Computed values

| crystal | space group | system | method | remark | result | expt. |
|---|---|---|---|---|---|---|
| ilmenite-type magnesium metagermanate | - | temperature: 300 | Boltzmann equation in the hybrid HSE06 | - | direction-averaged lattice thermal conductivity κ_lat at 300 K from the HSE06 phonon BTE 16.26 W/mK; HSE06 lattice thermal conductivity along the least conductive direction at 300 K 13.7 W/mK; anisotropy factor κ_lat(max)/κ_lat(min) at T = 300 K from the BTE with the HSE06 hybrid functional 1.29; mean frequency-normalised phonon linewidth at 300 K from HSE06 Boltzmann transport 1.21 %; off-diagonal fraction κOD/κL at 300 K from phonon Boltzmann transport at the HSE06 level 2.35 % | - |
| beta-lithium metatitanate | - | temperature: 300 | Boltzmann equation in the hybrid HSE06 | - | direction-averaged lattice thermal conductivity κ_lat at 300 K from the HSE06 phonon BTE 2.72 W/mK; phonon thermal conductivity κph in the direction where it is lowest, from the Boltzmann equation with HSE06 at 300 K 2.04 W/mK; anisotropy factor κ_lat(max)/κ_lat(min) at T = 300 K from the BTE with the HSE06 hybrid functional 1.56; mean frequency-normalised phonon linewidth at 300 K from HSE06 Boltzmann transport 7.83 % | thermal conductivity 3 W/(m K) (polycrystal, 300 K, laser flash diffusivity and heat capacity) |
| orthorhombic Sc2TeS2 | Immm | temperature: 300 | Boltzmann equation in the hybrid HSE06 | - | direction-averaged lattice thermal conductivity κ_lat at 300 K from the HSE06 phonon BTE 6.18 W/mK; phonon thermal conductivity κph in the direction where it is lowest, from the Boltzmann equation with HSE06 at 300 K 4.73 W/mK; anisotropy factor κ_lat(max)/κ_lat(min) at T = 300 K from the BTE with the HSE06 hybrid functional 1.51; mean frequency-normalised phonon linewidth at 300 K from HSE06 Boltzmann transport 4.52 %; off-diagonal fraction κOD/κL at 300 K from phonon Boltzmann transport at the HSE06 level 2.62 % | - |
| AgCrO4 | P-1 | temperature: 300 | Boltzmann equation in the hybrid HSE06 | without scattering by spins | direction-averaged lattice thermal conductivity κ_lat at 300 K from the HSE06 phonon BTE 1.23 W/mK; phonon thermal conductivity κph in the direction where it is lowest, from the Boltzmann equation with HSE06 at 300 K 0.39 W/mK; anisotropy factor κ_lat(max)/κ_lat(min) at T = 300 K from the BTE with the HSE06 hybrid functional 4.69 | - |